DFT results

Formula  Space group  Case  experiment  Theory  Remark  Result
orthorhombic TeO₂  Fdd2, No. 43  (010) surface plane, 7.9-Å-thick slab  -  HSE06  -  valence band maximum below the vacuum level 7.11 eV
orthorhombic YAuGe  Cmcm, No. 63  -  YAuGe (P63mc): band gap = 0 eV (a metal, no gap)  HSE06  -  computed energy band gap 0.00 eV
tetragonal ZrBi  P4/nmm, No. 129  neutral native bismuth interstitial, Zr-rich limit, 32-atom supercell  -  PET-MAD-S 1.6 (machine-learned potential)  -  formation energy 5.32 eV
In2PAs  Pca21  (100) surface, 10.9 Å film  -  HSE06  -  CBM depth below vacuum 4.22 eV
rhombohedral Lu₂C₃N₆  R32, No. 155  -  -  PET-OMAD-S (machine-learned potential)  -  heat of formation -0.61 eV/atom
tetragonal Rb₂PdAgF₆  I4/mmm, No. 139  -  -  PBEsol  -  unit-cell parameter a 6.112 Å; lattice parameter c 8.649 Å
Nb2Au  P4/nmm  (100) surface, 6.7 Å film  -  PBEsol  -  near-Fermi-level density of states (DOS, window half-width ≈ 0.2 eV) 1.128 states/eV per atom
monoclinic HfVO₄  C2/m, No. 12  bismuth-on-vanadium substitution, substituted fraction x = 1/6  -  r2SCAN+D3(BJ)  doubtful  computed largest eigenvalue gap in the neighborhood of the Fermi level 0.904 eV